Computed values

At the GGA-PBE level, Hf₄Si₃Ge (P2/m) shows a DOS near E_F (about ±0.2 eV) of 0.451 states/eV per atom.

At the LDA+U level, BaPbSn2O6 (I4mm) (on the lattice of BaPbTi2O6) (remark: doubtful) shows a hole conductivity effective mass (directional harmonic mean) of 1.035 mₑ.

At the GGA-PBEsol level, Cd3Hg3Se2Te4 (P3m1) shows a cell parameter a of 4.507 angstrom, a unit cell dimension c of 22.03 angstrom, a mass density of 6.889 g/cm³ and a mean NN distance of 2.737 angstrom.

At the GGA-PBEsol level, silver chromium disulfide (AgCrS₂) (R3m) (-1% isotropic strain within the (0001) plane) shows a strain perpendicular to the (0001) plane of 0.800 %.

According to SCAN, Sn₂C₃ (R3m) (remark: doubtful: it includes the strain energy of another functional's geometry) has a ΔH_f of 1.28 eV atom⁻¹.

At the PW91 level, B2 MgAu (Pm-3m) shows a C44 of 48.55 GPa.

Experiment gives Si3N4 (amorphous) an electron mass of 0.5 m_e (film, approximate value). According to GGA-PBE, β-silicon nitride has an electron effective mass of 0.50 mₑ.

According to RPBE, TaSiC₂ (R3m) has a calculated energy gap of 0.00 eV.

At the r2SCAN+rVV10 level, SnZrS₃Se (P3m1) (-0.75% isotropic strain within the (0001) plane) shows an electron effective mass of 0.54 mₑ.

At the DFT-LDA level, a two-dimensional crystal of GeSb₂Se₂Te₂ (remark: doubtful) shows an IP of 5.23 eV.

At the r²SCAN level, ScBP2 (P-3m1) (+1.5% uniaxial strain along [0001], other dimensions held) shows a DOS near E_F (about ±0.2 eV) of 0.445 states/eV per atom.

At the Stillinger-Weber (force field) level, Hg₂SeTe (P4̄m2) (uniaxially strained by -1.5% along [001]) (remark: without LO-TO splitting) shows an ω_max(Γ) of 205 cm-1.

According to GGA-PBEsol, InAlPSb (P-4m2) (-1% uniaxial strain along [100]) has a unit cell dimension c of 12.08 angstrom, a mass density of 4.545 g/cm³, a mean NN distance of 2.536 angstrom, a shortest bond length from Al to its first coordination sphere of 2.448 angstrom, a longest center-to-vertex distance in the Al coordination polyhedron of 2.630 angstrom and a mean transverse strain ε_trans of 0.275 %.

According to GGA-PBEsol, CuAlC2O6 (R-3) (-1.5% biaxial strain in the (0001) plane) has a cell parameter a of 4.505 angstrom, a unit cell dimension c of 15.13 angstrom, a mass density of 3.945 g/cm³, a mean NN distance of 1.441 angstrom, a shortest bond length from Cu to its first coordination sphere of 2.216 angstrom and a longest center-to-vertex distance in the Cu coordination polyhedron of 2.216 angstrom.

According to GGA-PBE, Mo₂W₂TaC₅ (P3m1) (at 3 GPa) has a cell volume per atom of 10.6 Å³ per atom.

At the r2SCAN+D3(BJ) level, Mo₃WS₈ (Pmm2) (+0.75% isotropic strain within the (010) plane) shows a cell parameter a of 3.193 angstrom, a b of 12.30 angstrom, a unit cell dimension c of 5.532 angstrom, a mass density of 5.564 g/cm³, a mean NN distance of 2.405 angstrom and a shortest bond length from W to its first coordination sphere of 2.401 angstrom.

At the GLLB-SC level, Sc₂RbCsSe₄ (C2/m) (uniaxially strained by -1.5% along [001]) shows a calculated energy gap of 2.85 eV.

According to DFT-LDA, luzonite-type In3GaAs4 (P-43m) has a cell volume per atom of 26.2 Å³ per atom.

According to r2SCAN+rVV10, Hg₂Pb₂S₃Se (R3m) has a cell volume per atom of 30.6 Å³ per atom.

According to PET-MAD-S 1.6 (machine-learned potential), Al₂B₂Sb₃P (P6̄m2) (remark: doubtful: it includes the strain energy of another functional's geometry) has a ΔH_f of 0.70 eV atom⁻¹.

Experiment gives BN (hexagonal (layered), P63/mmc) a smallest direct gap of 6.42 eV (film, 300 K, photocurrent excitation spectroscopy). At the HSE06@PBE level, h-boron nitride (P6₃/mmc) shows a calculated E_g (direct) of 4.817 eV.

According to GGA-PBEsol, SnGeSeS3 (P1) has a cell parameter a of 5.685 angstrom, a b of 5.787 angstrom, a unit cell dimension c of 6.229 angstrom, a mass density of 3.861 g/cm³, a mean NN distance of 2.286 angstrom and a shortest bond length from Sn to its first coordination sphere of 2.422 angstrom.

According to DFT-LDA, Zr₂W₃Hf₃C₄ (P3m1) has a DOS near E_F (about ±0.4 eV) of 0.660 states/eV per atom.

According to PET-OMat-S (machine-learned potential), ZrHf₂C₂N (P3m1) (+1.2% isotropic strain within the (0001) plane) has an E_strained − E_unstrained of 5.543 meV per atom and an average in-plane stress (σ_xx + σ_yy)/2 (tensile > 0) of 5.877 GPa.